When Co$_{3}$AgAl$_{4}$ [P3m1] is calculated with v2-sregTM, the density of states within about 0.2 eV of the Fermi level is 0.615 states/eV per atom, the spin polarisation near the Fermi level is -38.54 % and the largest spin moment on one atom is 1.638 μB.

We ran SevenNet-0 (machine-learned potential) on CdHg2S3 [Cc] and found that its lowest optical phonon at the zone centre (negative if imaginary) is 14.41 cm⁻¹.

In experiments on ZrSiO4 (I41/amd), the volume is 10.99 Å³/atom (diffraction). We ran PBEsol on zircon (ZrSiO$_{4}$) and found that its volume is 10.9 Å³/atom.

We ran HSE06+D3(BJ) on C$_{56}$H$_{62}$Si$_{2}$ [P$\bar{1}$] and found that its calculated band gap is 1.86 eV.

When BaRh$_{2}$Sb$_{2}$ [I4/mmm] is calculated with PET-MAD-S 1.6 (machine-learned potential), the lowest optical phonon at the zone centre (negative if imaginary) is 73.56 cm⁻¹.

We ran rSCAN on BaIrGeO$_{6}$ [P312] (biaxially strained by +1% in the (0001) plane) and found that its net moment is 0.00 μB/atom.

When LiMgSc$_{8}$Au$_{2}$Zn$_{4}$ [P2/m] is calculated with PET-OMat-S (machine-learned potential) (remark: without LO-TO splitting), the top optical phonon is 354 cm-1.

When CaCu$_{3}$PdZn$_{2}$ [Fmm2] (biaxially strained by +0.8% in the (001) plane) is calculated with PBEsol, the energy relative to the unstrained cell is 0.968 meV/atom and the mean in-plane stress, positive in tension is 1.381 GPa.

As measured, TiSi2 (Fddd) has a shear modulus of 115 GPa and a Young's modulus of 278.1 GPa (single crystal, Hill average of Nakamura's measured elastic constants). When C40 TiSi$_{2}$ is calculated with PET-OMat-S (machine-learned potential), the shear modulus (Hill average) is 94.60 GPa, the Young's modulus (Hill average) is 229.9 GPa, the elastic constant C11 is 271.6 GPa, the elastic constant C12 is 42.63 GPa, the elastic constant C13 is 67.08 GPa and the elastic constant C33 is 323.4 GPa.

When Sr$_{2}$Au$_{2}$CoO$_{2}$Se$_{2}$ [I4/mmm] is calculated with HSE06, the net moment is 0.32 μB/atom.

When In2AlN3 [Cm] is calculated with PBEsol, the hole mass (harmonic mean over directions) is 0.242 m_e.

We ran HSE06 on Cu$_{2}$Nb$_{2}$O$_{7}$ [C2/m] and found that its energy of formation is -2.00 eV/atom.

When TlGaF$_{6}$ [R$\bar{3}$] ((0001) plane strained biaxially by +3%, remaining dimensions unchanged) is calculated with PBEsol, the mean electron mass is 0.55 m_e.

We ran PET-OMAD-S (machine-learned potential) on Ti$_{3}$VN$_{4}$ [Cmmm] (biaxially strained by -2.25% in the (001) plane) and found that its energy relative to the unstrained cell is 15.01 meV/atom and its mean in-plane stress, positive in tension is -12.10 GPa.

When Sr$_{4}$MgZn$_{3}$Ge$_{4}$ [Imm2] is calculated with SevenNet-0 (machine-learned potential), the volume is 26.0 Å³/atom.

When PuGa2 (P6/mmm) is measured, the formation enthalpy is -189.9 kJ/mol (solution calorimetry). When PuGa$_{2}$ [P6/mmm] is calculated with SevenNet-l3i5 (machine-learned potential), the energy of formation is -0.50 eV/atom.

When Fe$_{5}$Pt$_{4}$Ni$_{4}$ [I4/m] is calculated with PBEsol, the energy of formation is -0.10 eV/atom.

When Si$_{2}$C$_{3}$ [Imma] (biaxially strained by +1.6% in the (010) plane) is calculated with GFN1-xTB (tight binding), the volume is 11.5 Å³/atom.

When Cd2HgSe3 [P3m1] is calculated with HSE06, the calculated band gap is 0.46 eV.

When Sc3Pd2Ag [P4/mmm] is calculated with MACE-MPA-0 (machine-learned potential), the bulk modulus is 85 GPa.

We ran GW (G0W0@r2SCAN) on CTe2 [Pbcn] and found that its calculated smallest direct gap is 2.364 eV.

We ran r2SCAN+rVV10 on CuGa2Te4 [Ama2] and found that its energy of formation is -0.29 eV/atom.

We ran HSE06 on VAu$_{4}$ [C2/m] (shear strain of +3.6% between the [010] and [100] directions) and found that its density of states within about 0.4 eV of the Fermi level is 0.230 states/eV per atom, its energy relative to the unstrained cell is 4.494 meV/atom and its shear stress is 2.295 GPa.

We ran vdW-DF-cx on WReSeTe$_{3}$ [P3m1] and found that its density of states within about 0.4 eV of the Fermi level is 0.568 states/eV per atom.

We ran r2SCAN on NbVMo4 [P21/m] (+1.2% biaxial strain in the (001) plane) and found that its volume is 15.8 Å³/atom.

When Lu4NO3 [Pm-3m] is calculated with HSE06, the energy of formation is -2.51 eV/atom.

When Au$_{4}$CoSn$_{2}$S$_{7}$ [C2] is calculated with rSCAN (remark: not the ground state), the largest spin moment on one atom is 2.416 μB.

When Ba$_{3}$CaAg$_{4}$Se$_{2}$Te$_{2}$F$_{4}$ [I4mm] (biaxially strained by +2.4% in the (001) plane) is calculated with r2SCAN, the volume is 23.1 Å³/atom.

We ran HSE06 on Y$_{3}$IrAl$_{3}$SnGe [P$\bar{6}$] and found that its density of states within about 0.2 eV of the Fermi level is 0.204 states/eV per atom.

When Sc$_{2}$TiLaO$_{6}$ [R3] is calculated with r2SCAN, the density of states within about 0.2 eV of the Fermi level is 0.599 states/eV per atom, the spin polarisation near the Fermi level is 100 % and the largest spin moment on one atom is 0.784 μB.

When Be$_{3}$Zn$_{3}$S$_{4}$Te$_{2}$ [P3m1] (biaxially strained by -1.5% in the (0001) plane) is calculated with PBEsol, the calculated band gap is 1.33 eV.

When RbAg$_{2}$TlSe$_{2}$ [P$\bar{3}$m1] (ordered P$\bar{3}$m1 structure with 62% unlike-atom pairs) is calculated with HSE06, the calculated band gap is 1.19 eV.